Calculated properties

DFT (PBE) gives SnGe6C (P3m1) a density of states within about 0.2 eV of the Fermi level of 0.181 states/eV per atom. DFT (r2SCAN) predicts that HfW2MoN4 (P-3m1) (biaxially strained by +2.4% in the (11-20) plane) has a volume of 10.8 Å³ per atom. DFT (PBEsol) gives Ti2Ta2VN5 (I4mm) a density of 9.887 g/cm³, a mean distance to the nearest neighbour of 2.084 Å, a lattice constant a of 3.016 Å, a lattice constant c of 21.37 Å and a mean distance from the Ta site to its 6 nearest neighbours of 2.140 Å. DFT (LDA) gives CuSn2ZnO4 (P4/nmm) (remark: doubtful: it includes the strain energy of another functional's geometry) a formation energy of -1.29 eV per atom. DFT (PBE) gives Hf3Mo2N5 (Immm) a formation energy of -1.13 eV per atom. vdW-DF-C09 gives ordered Zr0.5Ti0.5O2 (Cmmm) (biaxially strained by -0.5% in the (001) plane) a hole mass (harmonic mean over directions) of 1.868 m_e. DFT (r2SCAN) gives ordered W0.5Mo0.5O3 (P4cc) (biaxially strained by -1% in the (100) plane) a volume of 13.3 Å³ per atom. In the lab, Si2N2O (Cmc21) shows a volume of 11.76 Å³/atom (diffraction). SevenNet-0 (machine-learned potential) predicts that disilicon dinitride oxide (Cmc21) has a volume of 12.2 Å³ per atom. As measured, FeSi (P213) has a band gap of 0.06 eV (cubic, approximate, below 100 K; gap closes at higher temperature). hybrid DFT (HSE06) predicts that epsilon-iron monosilicide (P213) (remark: doubtful: the step to a band edge, which was taken from another method's bands, may not hold here) has a calculated band gap of 1.43 eV. DFT (LDA) predicts that MgZn2Te3 (Imm2) has a lowest optical phonon at the zone centre (negative if imaginary) of 48.97 cm⁻¹, a mean electronic relative permittivity of 7.762 and a long-wavelength refractive index (mean over directions) of 2.786. PBE0 predicts that zirconium tetrachloride (P2/c) has a calculated band gap of 5.62 eV. PET-MAD-S 1.6 (machine-learned potential) gives Ga6P5As (P-4m2) ([100] axis strained uniaxially by -0.5%) a volume of 20.6 Å³ per atom. DFT (PBEsol) gives La2FeAlO6 (P4/mmm) (remark: doubtful) a largest spin moment on one atom of 2.201 μB. PET-MAD-S 1.6 (machine-learned potential) predicts that tungsten mononitride (P63mc) has a lowest optical phonon at the zone centre (negative if imaginary) of 85.67 cm⁻¹. DFT (PBEsol) gives Mo3FeN4 (P2/m) a density of states within about 0.2 eV of the Fermi level of 0.604 states/eV per atom, a spin polarisation near the Fermi level of 2.78 % and a largest spin moment on one atom of 2.544 μB. PET-MAD-S 1.6 (machine-learned potential) gives InGaAsSb (Pmm2) a volume of 28.6 Å³ per atom. Experimentally, La2WO6 (Pmn21) has a volume of 15.04 Å³/atom (298 K, diffraction). PET-OMAD-S (machine-learned potential) gives La2WO6 (I-42m) a volume of 17.0 Å³ per atom. WC gives InGa2AlO6 (R3) (-1.5% biaxial (0001) strain at constant perpendicular cell length) an electron effective mass of 0.26 electron masses. PBE+D3(BJ) gives MoSeTe (R3m) a hole mass (harmonic mean over directions) of 1.065 m_e. r2SCAN+rVV10 gives GaAlAsSb (Pmm2) a volume of 25.7 Å³ per atom. When Fe2TiO5 (Cmcm) is measured, a = 3.73, b = 9.796, c = 9.98 Å (diffraction, on the paper's own axes). When unstrained Fe2TiO5 (pseudobrookite, Cmcm) is measured, the density is 4.6 g/cm³. DFT (PBEsol) gives pseudobrookite ferric titanate (biaxially strained by +3% in the (100) plane) a lattice constant a of 3.601 Å, a lattice constant b of 10.16 Å, a lattice constant c of 10.12 Å, a density of 4.295 g/cm³, a mean distance to the nearest neighbour of 1.915 Å and a shortest distance from Ti to its first shell of neighbours of 1.894 Å. Experiment gives SnSe2 (P-3m1) a volume of 25.73 Å³/atom (diffraction). DFT (LDA) gives 1T-tin diselenide a volume of 24.4 Å³ per atom. DFT (PBEsol) predicts that SrMnCoAs2 (I-4m2) has a magnetic moment of 0.22 μB per atom. Experimentally, LiCl (NaCl structure, Fm-3m) has a band gap of 9.5 eV (approximate value). r2SCAN+D3(BJ) predicts that lithium chloride (P63mc) has a calculated band gap of 6.77 eV.